| Compound | Space group | Method | Result | experimental value |
|---|---|---|---|---|
| SrPbO3 | R-3c | HISS | calculated minimum direct energy gap 1.766 eV | SrPbO3 (Pnma): band gap = 1.76 eV (optical) |
| UAgAl | P63/mmc, no. 194 | r2SCAN | net spin moment 1.07 Bohr magnetons per atom | - |